Simulation summary

spinel Lu2CdSe4 by r2SCAN+rVV10 => net spin moment 0.00 μB per atom
NbRuBi(001) slab (No. 107) by r2SCAN+rVV10 => specific surface energy 0.28 J/m^2
HfPtPb (No. 63) by r2SCAN+rVV10 => ΔH_f -0.56 eV/atom
10^17.4 cm⁻³ Al-doped 4H-SiC from growth at 1200 °C and anion share 1 by VASP (PBEsol with hybrid band edges) => base-10 logarithm of the hole concentration per cm³ 15.50, supersaturation Δμ -0.609 eV
Pb3Mg4TiO12 (No. 61) by HSE06 => calculated E_g 2.38 eV
CrTiO5 (No. 9) by r2SCAN+rVV10 => ΔH_f -2.38 eV/atom
cubic perovskite SrSiO3 by HSE06 => calculated minimum vertical gap between the valence and conduction bands 5.52 eV
surface of H3CO–Si–O–Si–SH dimers strained by +1.5% by VASP (PBE, half hole) => ΔBE(O 1s) 0.06 eV, Si(2p) core-electron binding energy shift at the right atom 1.32 eV
La(20-21) slab (No. 191) by PBE => work function φ 2.73 eV; vs observed: La (P63/mmc): work function 3.5 eV (photoelectric measurement)
ThCr2Si2-type LuIr2Si2 by r2SCAN+rVV10 => ΔH_f -1.12 eV/atom
MgCd3Se4 on GaIn3As4 at +0% strain, cation first by PBEsol => absolute barrier strain 1.08 %
Si grown at 1200 °C and doped with B to 10^16 cm⁻³ by our DFT code (r2SCAN) (remark: an upper limit) => base-10 logarithm of the compensating charge per cubic centimeter 12
Ni5Bi2As4 (No. 164) by r²SCAN => mass density 8.90 g/cc, cohesive energy E_c 3.78 eV/atom, total DOS at the Fermi energy 0.47 per eV per atom
Au(111) at +2% strain, 300 °C, 100 Pa by VASP (RPBE) (remark: counted from water less hydrogen) => ΔE_O 2.42 eV
Pd(100)|MgO|NiO at −2% strain by VASP (PBE+U) => WF 4.08 eV, E_order 65.3 meV, film force per unit width -18.3 N/m, interfacial separation energy 0.624 J/m^2
CsAg3Te2 (No. 12) by r2SCAN+rVV10 => ΔH_f -0.48 eV/atom
RbZnF3 (No. 194) by r²SCAN => ΔH_f -2.75 eV/atom
Li3SrAlO4 (No. 1) by HSE06 => calculated E_g 5.85 eV
K2NaGaF6:Cr³⁺ at 3 GPa by our DFT code and PySCF (periodic CASCI) => ²E_g energy level 1.956 eV, ⁴T_2 absorption energy 1.925 eV, Stokes shift of the ⁴T_2 emission 0.365 eV, E_em 1.560 eV
Hf4NS (No. 194), compare: mixture by RPBE => V_RPBE 17.85 Å³ per atom, formation energy computed using the RPBE functional -0.985 eV/atom
Ca2P2S6 (No. 14) by PBEsol ΔSCF, scaled to measurement => estimated energy of the first Ce³⁺ 4f–5d absorption band 3.11 eV
NaLiTe (No. 62) by the study of doping limits (r2SCAN, against HSE06's band edges) => E_F − E_V at the p-type doping limit -0.28 eV, n-type doping limit below the CBM 0.12 eV
LaRuGe3 (I4mm), (110) surface by r²SCAN => specific surface energy 1.34 J/m^2
SiO2: α-quartz with 1 B, 2 O and 1 H added, structure b1cd42 by our DFT code (PBEsol) => energy relative to the starting structure -13.66 eV
Ag3SBr (R3) by HSE06 => calculated minimum vertical gap between the valence and conduction bands 1.93 eV
rhombohedral perovskite LaAlO3 by GW (G0W0@r2SCAN) => calculated E_g 5.97 eV; vs observed: band gap 5.6 eV (single crystal, optical measurement)
crystal of GeO2 with aluminum doping of 10^15.6 per cm³, thermally annealed at 650 °C following 1250 °C growth at anion share 1 under hydrogen at 10^0 bar by VASP (PBEsol) (remark: hydrogen from H2 or its compound with the anion, whichever gives it the lower chemical potential) => acceptor transition level relative to the VBM 0.112 eV
NpAl4 (No. 74) by r²SCAN => net spin moment 0.00 μB per atom
Mg2PoTe (No. 166) by r2SCAN+rVV10 => ΔH_f -0.84 eV/atom
Ce2ThO6 (No. 164) by r²SCAN => volume per atom 13.8 Å³ per atom
Zn2TiO4 (No. 74) by r²SCAN => volume per atom 10.8 Å³ per atom; vs observed: Zn2TiO4 (P4322): volume 10.81 Å³/atom (diffraction)
Na2SnCl6 (R-3) by r2SCAN+rVV10 => volume per atom 25.2 Å³ per atom